DFT results

Cu2GeTe3 (Imm2), -2% biaxial strain in the (010) plane by DFT-HSE06 => volume 26.4 Å3/atom
CdPbF6 (R-3, rhombohedral) by SevenNet-l3i5 (machine-learned potential) => volume 17.1 Å3/atom
CdGeN2 (I-42d, tetragonal) by LAK => volume 13.6 Å3/atom
Zn2Cd2STe3 (C2, monoclinic) by MACE-MPA-0 (machine-learned potential) => volume 30.2 Å3/atom
Ba3V2O8 (R-3m), -1% biaxial strain in the (0001) plane by DFT-r2SCAN => volume 15.7 Å3/atom; vs experiment: unstrained Ba3V2O8 (R-3m): volume = 15.70 Å³/atom (diffraction)
AuZn5 (P-62m), -0.5% biaxial strain in the (0001) plane by DFT-HSE06 => volume 15.0 Å3/atom
Pt2AgIn (P4/mmm, tetragonal) by DFT-r2SCAN => volume 16.7 Å3/atom
MgIrZn2 (I4/mmm, tetragonal) by DFT-r2SCAN => volume 14.3 Å3/atom
ScAl2N3 (P3m1, trigonal), external pressure of 8 GPa by DFT-PBEsol => volume 11.2 Å3/atom
CaGaSiN (P4/nmm, tetragonal) by DFT (LDA) => volume 16.1 Å3/atom
HfRh2Ga (I4/mmm, tetragonal) by DFT-HSE06 => volume 15.3 Å3/atom
Ag2ZnCl4 (I-4, tetragonal) by DFT-PBEsol => volume 24.9 Å3/atom
AlInGaBAs4 (Pm), at 1.5 GPa by r²SCAN+D3(BJ)-ATM => volume 21.0 Å3/atom
InGa5Sb6 (P31m, trigonal) by DFT-PBEsol => volume 29.5 Å3/atom
YRhTe (F-43m, cubic) by rev-vdW-DF2 => volume 23.3 Å3/atom
Ga3PAs2 (I-4m2, tetragonal), (001) biaxial strain, ε = +1.2% by PET-MAD-S 1.6+D3(BJ) (machine-learned potential) => volume 21.9 Å3/atom
Mg3Cu2In (P4/mmm, tetragonal) by PET-MAD-S 1.6 (machine-learned potential) => volume 17.5 Å3/atom
AlB2N3 (P63mc, hexagonal) by DFT (LDA) => volume 7.2 Å3/atom
MgZrRu4 (F-43m) by BLYP => volume 17.0 Å3/atom
CuPtF6 (R-3, rhombohedral) by PET-OMat-S (machine-learned potential) => volume 12.8 Å3/atom; vs experiment: CuPtF6 (P-1): volume = 12.28 Å³/atom (diffraction)
InAlPSb (Pmm2, orthorhombic) by DFT-r2SCAN => volume 27.1 Å3/atom
Hf4CuZnN2 (P-6m2, hexagonal) by MS-PBEl => volume 15.1 Å3/atom
MgNi2In (P4/mmm, tetragonal) by DFT-r2SCAN => volume 14.4 Å3/atom
Al2BP2As (P3m1, trigonal) by DFT-r2SCAN => volume 18.3 Å3/atom
CaLu2S3 (P-3m1) by PET-OMat-S (machine-learned potential) => volume 20.6 Å3/atom
3R-TaS2, -3% strain applied along the [0001] axis by optB88-vdW => volume 19.0 Å3/atom; vs experiment: unstrained TaS2 (Fmm2): volume = 35.06 Å³/atom (diffraction)
La5Au (P4/mmm, tetragonal) by BEEF-vdW => volume 34.2 Å3/atom
AgAlS2 (P3m1, trigonal), (11-20) biaxial strain, ε = -1.6% by WC => volume 17.8 Å3/atom; vs experiment: unstrained AgAlS2 (P3m1): volume = 18.14 Å³/atom (diffraction)
MgTiCu4 (F-43m) by r²SCAN+SOC => volume 13.5 Å3/atom
SrAuSb (P-6m2, hexagonal) by DFT-PBEsol => volume 27.8 Å3/atom; vs experiment: SrAuSb (P63/mmc): volume = 27.40 Å³/atom (diffraction)
BaCF (C2/m, monoclinic) by r²SCAN+D3(BJ)-ATM => volume 21.3 Å3/atom
wolframite NiWO4, (100) biaxial strain, ε = -1.5% by DFT-PBEsol (remark: not the ground state) => volume 10.3 Å3/atom; vs experiment: unstrained NiWO4 (P2/c): volume = 10.65 Å³/atom (diffraction)